[r2SCAN+U] Ca2MnTaO6 (#11): volume = 11.8 Å³ per atom
[r2SCAN+rVV10] Ni6CuAl (#123): volume = 10.7 Å³ per atom
[r2SCAN] Ni2AuAl (P4/mmm): volume = 12.7 Å³ per atom
[r2SCAN] Ti10Ga3Sb3 (#42): volume = 17.3 Å³ per atom
[r2SCAN] Ag2MgGeO4 (#82): volume = 13.7 Å³ per atom
[r2SCAN+D4] YAsTe (#62): volume = 25.2 Å³ per atom
[r2SCAN+rVV10] TlAsO2 (#9): volume = 18.3 Å³ per atom
[r2SCAN] AgP2 (P21/c): volume = 18.9 Å³ per atom [expt.: volume 18.76 Å³/atom (diffraction)]